Simulation summary

compound  space group  theory  lattice constant a [Å]  lattice constant c [Å]  measured
hexagonal FeGe  P6/mmm  DFT (r2SCAN)  4.993  4.088  a = 4.993, c = 4.053 Å (B35 (CoSn-type) kagome, single crystal, 270 K, synchrotron single-crystal XRD)
Sc5Ga3  P63/mcm  HSEsol  8.019  5.914  a = 8.067, c = 6.036 Å (Si3Mn5 type)